Simulation summary

A neutral Si_{C} center in tetragonal CSi3 (space group P-4m2, #115) (32 atoms/cell) was studied in PBEsol, where its mean outward displacement of first-shell atoms from the defect site equals 0.346 Å and its maximum change in position of a host atom equals 0.348 Å.
Within PET-OMat-S (machine-learned potential), the (010) surface of Ta2O5 (space group Cmmm) (6.6 Å film) is found to have a surface energy of 0.7 J m-2.
A neutral Se_{Mo} center in trigonal MoS3SeTi (space group P3m1, #156) (24 atoms/cell) was studied in r2SCAN+D3(BJ) (remark: doubtful: the average over energy may be far from the value at the Fermi level itself, and can even change the other way), where its DOS within ~0.4 eV of EF equals 0.314 states/eV per atom.
Within vdW-DF-C09, TaSiCSn (space group Pmm2) is found to have a DOS within ~0.4 eV of EF of 0.481 states/eV per atom.
Within HSE06, a neutral Sn_{S} center in a sheet of S2Sn (36 atoms/cell) (remark: doubtful) is found to have a computed largest Eg near the Fermi energy of 0.795 eV.
Within mBJ, Ge substituting for B in cristobalite-type BPO4 (space group I-4) (1 in 5) is found to have a net μ_spin per cell of 1 Bohr magnetons and a largest local spin magnetic moment μ_spin of 0.412 Bohr magnetons.
Within PBE, trigonal CuInNi (space group P3m1, #156) is found to have a cell parameter a of 4.333 Å, a unit-cell parameter c of 5.380 Å, a density ρ of 8.999 g cm⁻³, a mean NN distance of 2.619 Å and a shortest interatomic distance of 2.579 Å.
Within r2SCAN+rVV10, a (11-20) slab of α-NiS (8.5 Å slab) is found to have a workfunction of 5.2 eV.
Within PBEsol, a neutral V_{Ca} center in post-perovskite CaIrO3 (30 atoms/cell) is found to have a DOS within ~0.4 eV of EF of 0.549 states/eV per atom.
Within PBEsol, a neutral Ge_{Si} center in tetragonal ordered Sn0.5Si0.25Ge0.25C (space group P-4m2, #115) (32 atoms/cell) is found to have a mean outward displacement of first-shell atoms from the defect site of 0.075 Å and a maximum change in position of a host atom of 0.076 Å.
Within revPBE, a (001) slab of FeB-type HfSi (7.8 Å slab) is found to have a DOS within ~0.2 eV of EF of 0.772 states/eV per atom.
When Bi2SeTe2 (kawazulite, R-3m) is measured, the density is 8.08 g/cm³ (calculated from X-ray cell). rhombohedral Bi2SeTe2 (space group R3m, #160) was studied in rev-vdW-DF2, where its cell parameter a equals 4.345 Å, its unit-cell parameter c equals 29.94 Å, its density ρ equals 7.652 g cm⁻³, its mean NN distance equals 3.043 Å and its average layer spacing d_avg equals 9.981 Å.
N substituting for O in cubic Ag2O (space group Pn-3m) (1 in 8) was studied in r²SCAN, where its cell parameter a equals 4.739 Å, its mean dopant-site bond length (CN = 4) equals 2.001 Å and its relative variation of the volume per atom equals -0.938 %.
Experimentally, bulk GeTe (distorted rock salt, R3m) has a band gap of 0.6 eV. A (11-20) slab of α-GeTe (4.2 Å slab) was studied in PBE, where its computed energy gap equals 0.5 eV.
As measured, NiSi (Pnma) has a volume of 12.15 Å³/atom (diffraction). Within PET-OMat-S (machine-learned potential), orthorhombic NiSi (space group Pmmn, #59) is found to have an atomic volume of 12 Å³ per atom.
A two-dimensional crystal of monoclinic F2H4N2Sn (space group C2/m, #12) (2L) was studied in rev-vdW-DF2, where its CBM depth below vacuum equals 2.9 eV.
Within r2SCAN+D3(BJ), t-Te is found to have a computed gap between the highest occupied and lowest unoccupied levels of 0.127 eV.
Within PBEsol, a (0001) slab of beta-N4Si3 (4.4 Å slab) is found to have an ionization potential of 5.9 eV.
As measured, CsI (Pm-3m) has an ionisation energy of 6.4 eV (photoemission threshold). Within r²SCAN, a (001) slab of cubic CsI (space group Fm-3m, #225) (3.8 Å slab) is found to have an ionization potential of 5.6 eV.
Within PBE+D3(BJ), monoclinic CuO2Rb3 (space group P21/c, #14) is found to have a computed largest Eg near the Fermi energy of 1.647 eV and a computed gap between the highest occupied and lowest unoccupied levels of 1.647 eV.
Within r²SCAN, a (100) slab of tetragonal H2KN (space group P42/ncm, #138) (5.0 Å slab) is found to have a surface energy of 0.1 J m-2.
A Si_{Ga} center (site 2 of 2) in monoclinic Al3Ga2InP6 (space group Cm, #8) (1-in-6 replacement) was studied in SevenNet-l3i5+D3(BJ) (machine-learned potential), where its substitutional energy equals 0.2 eV.
Within LDA, a (11-20) slab of rhombohedral LaNaO2 (space group R-3m, #166) (7.2 Å slab) is found to have a CBM depth below vacuum of 1.5 eV.
Within LDA, a (001) slab of scrutinyite-type O2Sn (10.5 Å slab) is found to have a surface energy of 1.8 J m-2.
Within PBE, a (110) slab of orthorhombic SSeSn (space group Imma, #74) (10.6 Å slab) is found to have a computed direct gap Eg,dir of 0.621 eV.
Within revPBE, a (110) slab of MgAgAs-type AuPbY (7.1 Å slab) is found to have a DOS within ~0.2 eV of EF of 0.930 states/eV per atom.
rhombohedral ordered Sn0.125Si0.375Ge0.5 (space group R3m, #160) was studied in LDA, where its DOS within ~0.4 eV of EF equals 0.084 states/eV per atom.
Within r²SCAN, rhombohedral CoNiPdRuSi8 (space group R3m, #160) (remark: doubtful: the cell and its end members may not have kept one structure) is found to have an alloy formation enthalpy from the R-3m parent compounds RuCoNi2Si8 and RuCoPd2Si8 of 3.913 meV atom⁻¹.
Within PBEsol, a (001) slab of wolframite-type O4ScTa (space group P2/c, #13) (10.2 Å slab) is found to have a mean NN distance of 1.929 Å, a film thickness (nucleus to nucleus) of 9.335 Å and a shortest interatomic distance of 1.839 Å.
A two-dimensional crystal of ordered MoS1.5Te0.5 was studied in WC (remark: doubtful), where its ionization potential equals 5.9 eV.
Within HSE06, a two-dimensional crystal of trigonal PtS2 (space group P-3m1, #164) (4L) is found to have an ionization potential of 5.7 eV.
tetragonal C5Ta4W (space group I4/m, #87) was studied in PET-OMAD-S (machine-learned potential), where its atomic volume equals 11 Å³ per atom.